Computed values

Mn2Co4Zn2C (space group I4/mmm, tetragonal) by r2SCAN → mean interband ε2 from 800 to 2500 nm 32
YPt6Cu (space group P4/mmm, tetragonal) by r2SCAN → unscreened plasma energy of free electrons 4.90 eV, least unscreened plasma energy over polarisations 4.60 eV, lowest plasmon 21.63 eV, plasmonic quality −ε1/ε2 at 633 nm 0.13, sunlight absorbed by an opaque piece 35 %, daylight through a 10 nm film 19 %
PuSn2 (space group I41/amd) by r2SCAN → energy of formation -0.48 eV/atom
BaTiO3 (space group C2/c, monoclinic) by r2SCAN → mean electron mass 8.60 m_e; vs expt.: BaTiO3 (P4mm): electron mass = 6.5 m_e (n-type)
KCaCeBr6 (space group P-31c, trigonal) by r2SCAN+U → energy of formation -2.21 eV/atom
GdThPd2 (space group Amm2) by r2SCAN → energy of formation -0.82 eV/atom
cubic HgF2 by r2SCAN → volume 14.2 Å³/atom; vs expt.: volume = 14.17 Å³/atom (diffraction)
K3PaCl7 (space group Cm, monoclinic) by r2SCAN+rVV10 → site moments (Pa) 0.92 μB